| Crystal | Space group | expt. | Method | Result |
|---|---|---|---|---|
| monoclinic Sc3NbFe6Al2 | No. 8 | - | PBEsol | shear modulus G 72 GPa; Young's modulus 187 GPa |
| rock-salt cadmium telluride | No. 225 | CdTe (F-43m): volume = 34.01 Å³/atom (diffraction) | r2SCAN+rVV10 | cell volume per atom 27.7 Å^3/atom |
| cubic CsAl(PO4)F | No. 198 | - | HSEsol | magnetization M 0.00 μ_B/atom |
| monoclinic La2SiO4 | No. 7 | - | r2SCAN | magnetization M 0.00 μ_B/atom |
| orthorhombic V5Tc5O24 | No. 18 | - | HSE06 | calculated band-gap energy 1.50 eV |
| triclinic BaHfWO6 | No. 2 | - | r2SCAN | mass density 7.39 g/cm3; ΔE vs. competing phases 63 meV per atom; cohesive energy per atom 6.83 eV atom⁻¹ |
| monoclinic CmPS3 | No. 14 | - | r2SCAN+rVV10 | maximum local moment m_max 6.67 μB; saturation magnetisation μ_0M_s 0.00 T; E(lowest non-FM order) − E(FM) -9 meV per magnetic atom |
| monoclinic AgSbTe3 | No. 5 | - | r2SCAN+rVV10 | calculated direct band gap 0.20 eV |